When magnesium orthogermanate (Mg2GeO4) in Imma, orthorhombic is calculated with optPBE-vdW (remark: doubtful), the hole effective mass m_h* harmonically averaged over directions is 2.466 mₑ.
We ran HISS on Pb2Cl5F in I4mm, tetragonal and found that its CBM effective mass is 0.38 mₑ.
When intermetallic FeGaPb in F-43m, cubic is calculated with HSEsol (remark: not the ground state), the magnetic moment is 0.9 μ_B/atom.
We ran DFT-r2SCAN on the tin silicide SnSi3 in R-3m, rhombohedral ((0001)-plane biaxial strain: +3%) (remark: without LO-TO splitting) and found that its highest-frequency Γ mode without LO–TO splitting is 481 cm-1.
We ran PET-OMat-S (machine-learned potential) on PbGeSiN4 in Imma, orthorhombic (remark: without LO-TO splitting) and found that its highest-frequency Γ mode without LO–TO splitting is 744 cm-1.
We ran MS1 on intermetallic Zr3Ga in P6_3/mmc, hexagonal and found that its E_f is -0.3 eV atom⁻¹.
When intermetallic La4CuIn3 in Pmm2, orthorhombic is calculated with DFT-r2SCAN, the E_f is -0.5 eV atom⁻¹.
When antiperovskite Sc3InN in Pm-3m is calculated with DFT-r2SCAN, the total EPC strength λ is 0.171 and the electronic mean free path at T = 300 K is 9.785 nm.
When Hg5Se2Te3 in R3m, rhombohedral (+1.5% uniaxial strain parallel to [1-100]) is calculated with DFT-r2SCAN, the lattice parameter a is 4.585 Å, the unit cell dimension c is 55.36 Å, the theoretical density is 7.719 g/cm^3, the mean distance to the closest neighbouring atom is 2.758 Å, the minimum first-shell distance around Se is 2.673 Å and the longest Se–X distance (X = first-shell neighbor) is 2.752 Å.
When the hafnium indium nitride Hf2InN in R-3m, rhombohedral is calculated with r²SCAN-L, the E_f is -1.0 eV atom⁻¹.
We ran SOGGA on AlGa2N2As in P3m1, trigonal and found that its E_f is -0.4 eV atom⁻¹.
We ran MACE-MPA-0 (machine-learned potential) on the barium magnesium thallium chloride BaMgTl2Cl6 in R-3, rhombohedral and found that its incompressibility is 19 GPa.
When Al2Hf4CN in P-3m1, trigonal is calculated with DFT-r2SCAN, the electronic DOS in a window of about ±0.2 eV centered on the Fermi energy is 0.348 states/eV per atom.
When Co4V4Si3Ge in P-43m, cubic is calculated with DFT-PBEsol, the volume per atom is 13 Å³/atom.
We ran DFT (LDA) on Y2MgGeN4 in I-42m, tetragonal and found that its hole effective mass m_h* harmonically averaged over directions is 1.573 mₑ.
When Li2Ca2SeTeF2 in P4mm, tetragonal is calculated with SevenNet-0 (machine-learned potential), the elastic stiffness c44 is 18.45 GPa, the polycrystalline Poisson's ratio ν (Hill average) is 0.306, the longitudinal sound velocity v_l (polycrystalline) is 4.427 km s⁻¹, the v_t (polycrystal) is 2.341 km s⁻¹ and the Θ_D (elastic) is 292.0 K.
We ran DFT-PBEsol on the calcium rhodium gold nitride Ca2RhAuN in P4/mmm, tetragonal and found that its room-temperature resistivity is 7 μΩ-cm.
We ran GFN1-xTB (tight binding) on PbSi3CGe3 in Pmm2, orthorhombic (remark: without LO-TO splitting) and found that its highest-frequency Γ mode without LO–TO splitting is 731 cm-1.
When PbSeS in Ima2, orthorhombic is calculated with DFT-PBEsol, the maximum zone-centre phonon frequency ω_max of the modelled cell is 374.0 cm-1.
When MnNi2CuN in P4/mmm is calculated with DFT-PBEsol (remark: not the ground state; without LO-TO splitting), the highest-frequency Γ mode without LO–TO splitting is 613 cm-1.
We ran DFT-PBEsol on intermetallic LaTi2Pd2 in Fmmm, orthorhombic (remark: doubtful: it relaxed to a cell whose proportions differ from the given one's by over 8%) and found that its volume per atom is 20 Å³/atom.
When BaAl2O4 (P6322) is measured, the volume is 14.88 Å³/atom (diffraction). We ran DFT-PBEsol on high-temperature hexagonal barium monoaluminate and found that its volume per atom is 15 Å³/atom.
We ran MACE-MPA-0+D3(BJ) (machine-learned potential) on Cs2P2SO5 in Imm2, orthorhombic (remark: doubtful: the cell and its end members may not have kept one structure) and found that its energy relative to the composition-weighted average of CsPS3 and CsPO3 in their Immm forms is 45.37 meV/atom.
We ran DFT-PBEsol on the palladium boride PdB in I4/mmm, tetragonal and found that its electronic DOS in a window of about ±0.2 eV centered on the Fermi energy is 0.236 states/eV per atom, its Fermi-surface average of v_F is 4.984 10⁵ m/s, its direction-averaged Drude plasma frequency is 3.881 eV, its ω_p (basal plane) is 4.344 eV, its c-axis Drude plasma frequency is 2.728 eV and its directionally averaged resistivity–mean free path product is 22.80 10⁻¹⁶ Ω m².